monoclinic Ga4Al2Sb3N3 in Pm was studied in DFT (r2SCAN), where its density of states N(E) averaged over approximately EF ± 0.4 eV equals 0.199 states/eV per atom.
BaTaO3 in R-3m was studied in DFT (PBEsol), where its density of states N(E) averaged over approximately EF ± 0.4 eV equals 0.228 states/eV per atom.
hexagonal lanthanum(III) oxide (10-11) in P-3m1 (film 11.8 angstroms in thickness) was studied in MACE-MPA-0 (machine-learned potential), where its surface energy γ equals 1.07 J m-2.
In experiments on HfO2 (phase not stated), the electron affinity is 2.7 eV. Within DFT (PBEsol), orthorhombic hafnium dioxide (100) in Pca21 (film 7.8 angstroms in thickness) is found to have a conduction band minimum below the vacuum level of 3.10 eV.
Within PET-MAD-S 1.6 (machine-learned potential), a neutral Si interstitial in LaRuSi in P4/nmm (24-atom cell, from the pure elements) is found to have an energy of formation of 1.27 eV.
Within HSE06@PBE, neutral V_S (site 2 of 6) in trigonal MgCd4ZnS6 in P3m1 (supercell of 36 atoms) is found to have a computed largest energy gap near the Fermi level of 2.475 eV and a computed occupied-unoccupied gap of 2.475 eV.
Cu_Ni in tetragonal ThNi2B2C in I4/mmm (1 out of 10) was studied in DFT (r2SCAN), where its a-axis length equals 3.686 Å, its ⟨d⟩ from the doped site to its 4 NNs equals 2.168 Å and its volume change per atom equals 0.604 %.
Within MACE-MPA-0 (machine-learned potential), Cu3AgI4 in P-43m is found to have a formation energy from the elements of -0.30 eV atom⁻¹.
When LuTaO4 (P2/c) is measured, the volume is 11.92 Å³/atom (diffraction). monoclinic lutetium tantalate in P2/c was studied in PET-OMat-S (machine-learned potential), where its atomic volume equals 12.6 Å^3/atom.
Within DFT (PBE), PtCu3 in Pmmm is found to have an atomic volume of 12.9 Å^3/atom.
Neutral Co_Rh in rhombohedral RhCo in R-3m (32-atom host supercell, Rh-rich regime) was studied in DFT (r2SCAN) (remark: doubtful: it includes the strain energy of another functional's geometry), where its energy of formation equals -0.01 eV.
Within DFT (PBE), hexagonal LiCuS (11-20) in P63/mmc (film 5.8 angstroms in thickness) is found to have a conduction band minimum below the vacuum level of 3.36 eV.